Computed values

Formula  Space group  System  Functional  Remark  Result  experimental value
Nb2O3  R-3  -  HSE06  -  atomic volume 13.5 A^3/atom  -
Zr₃Zn₄Se  I4/mcm, #140  -  vdW-DF2  -  density of states N(E) averaged over approximately EF ± 0.4 eV 0.509 states/eV per atom  -
Zr₃Ta₂WC₆  P1, #1  Si_C center (next to 2 Ta, 1 W and 3 Zr), 1 out of 18  SCAN+rVV10  -  density of states N(E) averaged over approximately EF ± 0.4 eV 0.292 states/eV per atom  -
Y3MoC3  Cmcm  neutral Y-on-Mo antisite, 28-atom cell  PBEsol  -  density of states N(E) averaged over approximately EF ± 0.4 eV 0.410 states/eV per atom  -
Sn2SSe3  P2/m  sheet, 1 layer  HSE06  -  calculated bandgap 1.57 eV  -
ZrTiMo₂C₄  C2/m, #12  -  PET-OMat-S (machine-learned potential)  without LO-TO splitting  highest Γ-point phonon frequency 708 1/cm  -
ScZrSe  P4/nmm, #129  -  PBEsol  -  min. optical phonon freq. at Γ (imag. as negative) 91.29 1/cm  -
Ti₃Mo₂Si₃  Amm2, #38  neutral Vac_Ti center (8-fold site), 32 atoms per supercell, pure elements as reference  r2SCAN+SOC  doubtful: it includes the strain energy of another functional's geometry  formation enthalpy 2.54 eV  -
InAl₃P₃As  Cm, #8  neutral Vac_As center, 48 atoms per supercell  HSE06  -  calculated largest Eg near the Fermi energy 0.877 eV; calculated energy gap between occupied and unoccupied states 0.673 eV; net magnetic moment of the simulation cell (spin only) 1 μ_B; maximum local spin moment 0.087 μ_B  -
Bi₂S₂Te  R3m, #160  Ti_Bi center (next to 3 S and 3 Te), 1 out of 14  DD-r2SCANH  doubtful: the k-mesh, or the interpolation on it, may be too coarse  calculated largest Eg near the Fermi energy 0.839 eV; net magnetic moment of the simulation cell (spin only) 1 μ_B; maximum local spin moment 0.355 μ_B  -
Ca₂InGaN₂  P4mm, #99  Cd_Ga center, 1 out of 4  r²SCAN  -  unit cell dimension a 3.603 Å; length of lattice vector c 7.975 Å; mean shortest interatomic distance from the doping site 2.096 Å; change in cell volume per atom 1.330 %  -
Pt₅Ni₃Si₈  Pm, #6  -  r²SCAN  -  density of states N(E) averaged over approximately EF ± 0.4 eV 0.250 states/eV per atom  -
La2PtAl  R3m  (11-20) surface, 13.6 Å film  HSE12  -  density of states N(E) averaged over approximately EF ± 0.2 eV 0.555 states/eV per atom  -
RuPtP(110) slab  F4̄3m, #216  15.7 Å thick film  r²SCAN  doubtful  density of states N(E) averaged over approximately EF ± 0.2 eV 0.469 states/eV per atom  -
L21 ErCu₂In  -  -  HSE06  -  calculated bandgap 0.00 eV  -
CaPb₃  Pm3̄m, #221  neutral Ca_Pb center, Ca-rich environment, 32 atoms per supercell  PET-OMat-S (machine-learned potential)  -  formation enthalpy -1.04 eV  -
CrPd₃Au₂  P2/m, #10  Ag_Pd center (next to 6 Au, 2 Cr and 4 Pd), 1 out of 12  PBEsol  -  substitutional energy 0.21 eV  -
monoclinic As₂Se₃  P2₁/c, #14  Cl_Se center (site 1 of 3), 1 out of 24  r2SCAN+D3(BJ)  -  substitutional energy 0.34 eV  -
NaLuSe₂(101̄0) slab  R3̄m, #166  10.4 Å thick film  r²SCAN  -  ionization energy 4.26 eV  -
cubic UO₂  -  Cl_O center, 1 out of 16  PBEsol  doubtful  substitutional energy 5.61 eV  -
Sn₂Si₃  I4̄m2, #119  Bi_Sn center (site 2 of 3), 1 out of 12  HSE06  doubtful: it includes the strain energy of another functional's geometry  substitutional energy 1.26 eV  -
Fe3PtN  Pm-3m  C substituting for N, 25% C  HSEsol  -  net magnetic moment of the simulation cell (spin only) 37.22 μ_B; maximum local spin moment 3.016 μ_B  -
LaScTl₂Se₄  P2/m, #10  Zn_Tl center (site 2 of 2), 1 out of 8  PBEsol  -  net magnetic moment of the simulation cell (spin only) 1 μ_B; maximum local spin moment 0.212 μ_B  -
ScCo₄Sb₂(100) slab  P4₂/mnm, #136  7.3 Å thick film  PBEsol+DMFT  -  maximum dynamically screened moment of a d shell in the paramagnetic state 1.320 μ_B; maximum instantaneous local moment of a d shell 1.730 μ_B; QP mass enhancement 2.929  -
Pt₂Se₃Te  C2/m, #12  two-dimensional crystal, 2L  r²SCAN  -  ionization energy 4.89 eV  -
YSc₂InN  P4/mmm, #123  neutral Hᵢ center, 30 atoms per supercell  HSE06  -  density of states N(E) averaged over approximately EF ± 0.4 eV 0.377 states/eV per atom  -
Sr₆SiGeO₂  Pmn2₁, #31  -  MACE-MPA-0 (machine-learned potential)  -  isotropic shear modulus μ (Hill approximation) 33.04 GPa; VRH Young's modulus 80.86 GPa; highest Gamma-point phonon wavenumber of the calculated cell 318.5 1/cm; ΔE_mix vs. Pnma Sr₃SiO and Pnma Sr₃GeO -2.816 meV per atom; polycrystalline Poisson's ratio ν (Hill average) 0.224; aggregate compressional wave velocity VP 4.674 km s⁻¹  -
Co₂PtNi₃  R3̄m, #166  -  r²SCAN  -  atomic volume 11.5 A^3/atom  -
GaSb  I-4m2  (100) surface, 10.9 Å film  PBEsol  -  calculated bandgap 0.00 eV  bulk GaSb (zincblende, F-43m): band gap = 0.81 eV (4 K)
Mg₂Pd₅Au₅  C2/m, #12  neutral Vac_Au center (next to 2 Au, 4 Mg and 6 Pd), 36 atoms per supercell, pure elements as reference  r²SCAN  -  formation enthalpy 1.45 eV  -
TiCu₂  Fd3̄m, #227  Ta_Ti center, 1 out of 8  HSE06  doubtful  net magnetic moment of the simulation cell (spin only) 17.62 μ_B  -
ZrNb3N4  P-6m2  (11-20) surface, 4.5 Å film  PBEsol  -  surface energy 2.76 J m⁻²  -